When a neutral Ru interstitial in Zr2RuC (space group P63/mmc) (32-atom cell) is calculated with DFT-r2SCAN, the D(E) averaged from about 0.4 eV below to about 0.4 eV above EF is 0.621 states/eV per atom. When a neutral N vacancy in Ta2NbN3 (space group R32) (24-atom cell) is calculated with DFT-r2SCAN, the mean outward relaxation of the nearest neighbours around the defect is 0.012 Å and the largest displacement magnitude among host-lattice atoms is 0.023 Å. We ran PBE+D3(BJ) on Sb substituting for Mo in WMoSSe3 (space group P3m1) (1 in 4) and found that its ΔE_sub is 4.62 eV. We ran revTPSS on neutral phosphorus on the aluminum site (PAl) (site 2 of 6) in Al6P4AsSb (space group Cm) (36-atom cell, from the pure elements) (remark: doubtful: it includes the strain energy of another functional's geometry) and found that its formation energy E_f is 2.94 eV. When a film, in (001) orientation, of Fe (about 7 Å thick) is calculated with DFT-PBE, the lattice parameter a is 2.840 Å and the average nearest-neighbour interatomic distance is 2.442 Å. When BaPbNb2O6 (space group P4/mmm) is calculated with MACE-MPA-0 (machine-learned potential), the V/N is 14.2 Å3/atom. We ran DFT (LDA) on a (110)-oriented surface of ordered Cs0.25K0.75 (space group P4/mmm) (11.3 Å film) (remark: doubtful) and found that its D(E) averaged from about 0.2 eV below to about 0.2 eV above EF is 0.655 states/eV per atom. When TiRuTe (space group F-43m) is calculated with DFT-r2SCAN, the lattice parameter a is 6.106 Å, the calculated density is 8.069 g/cm³, the average nearest-neighbour interatomic distance is 2.644 Å and the smallest interatomic separation is 2.644 Å. We ran DFT (LDA) on ordered Bi2S1.5Te1.5 (space group Cm) and found that its calculated band gap is 0.52 eV. Measurements on Bi2S1.5Te1.5 (alloy, R-3m) find a band gap of 0.2 eV (ARPES at 10-80 K). We ran PBE+D3(BJ) on a neutral S vacancy (3-fold site) in P4S3Se3 (space group Cm) (30-atom cell, from the pure elements) and found that its formation energy E_f is 1.78 eV. We ran MACE-MPA-0 (machine-learned potential) on the (110) surface of Nb2CrFe (space group P4/mmm) (8.6 Å film) and found that its specific surface energy is 2.10 J/m2. When a (110)-oriented surface of V2CN (space group P4/mmm) (8.3 Å film) is calculated with DFT-PBEsol, the D(E) averaged from about 0.2 eV below to about 0.2 eV above EF is 0.804 states/eV per atom. When a (001)-oriented surface of pyrite-type RuTe2 (12.8 Å film) is calculated with DFT-PBEsol, the ionisation energy is 4.88 eV. We ran DFT-r2SCAN on YScSi2O7 (space group C2) and found that its calculated band gap is 5.45 eV. When a (11-20)-oriented surface of RuIr (space group R-3m) (8.0 Å film) is calculated with DFT-PBEsol, the WF is 4.68 eV. When a neutral missing tantalum atom (VTa) in TaTi3Si4 (space group Pmmm) (32-atom cell, from the pure elements) is calculated with DFT-PBEsol, the formation energy E_f is 1.27 eV. When a neutral Sc-on-Al antisite in Sc3AlN4 (space group R-3m) (32-atom cell) is calculated with DFT-PBEsol, the mean outward relaxation of the nearest neighbours around the defect is 0.065 Å and the largest displacement magnitude among host-lattice atoms is 0.068 Å. When a neutral Co vacancy (next to 8 Co and 4 Ta) in TaWCo6 (space group P4/mmm) (under -3.6% of biaxial strain in the (001) plane, 32-atom cell) is calculated with DFT-PBEsol, the D(E) averaged from about 0.4 eV below to about 0.4 eV above EF is 0.873 states/eV per atom, the DOS spin polarization near EF is -10.62 % and the maximum site-projected spin moment is 0.227 μ_B. When a 2D form of SbVSe4 (space group P2/m) (2 layers) is calculated with DFT-PBE, the calculated band gap is 0.00 eV. We ran PBE+D3(BJ) on ordered Ta0.5Nb0.5SSe (space group C2/m) and found that its mean layer spacing is 6.197 Å. When a (110)-oriented surface of Ni2AlSb (space group Pmm2) (4.8 Å film) is calculated with PET-OMat-S (machine-learned potential), the specific surface energy is 0.56 J/m2. When a titanium-for-niobium substitution (TiNb) in ordered Ta0.5Nb0.5C (space group P-6m2) (1 in 8) is calculated with DFT-PBEsol, the ΔE_sub is -0.55 eV. When ordered Ba0.5Sr0.5Hf0.5Zr0.5O3 (space group P4/nmm) is calculated with DFT (LDA) (remark: doubtful: it includes the strain energy of another functional's geometry), the BaSrHf2O6–BaSrZr2O6 mixing energy (P4/mmm endmembers as reference) is -0.219 meV atom⁻¹. We ran vdW-DF-cx on the (100) surface of InAl4Sb5 (space group Imm2) (8.9 Å film) and found that its ionisation energy is 4.75 eV.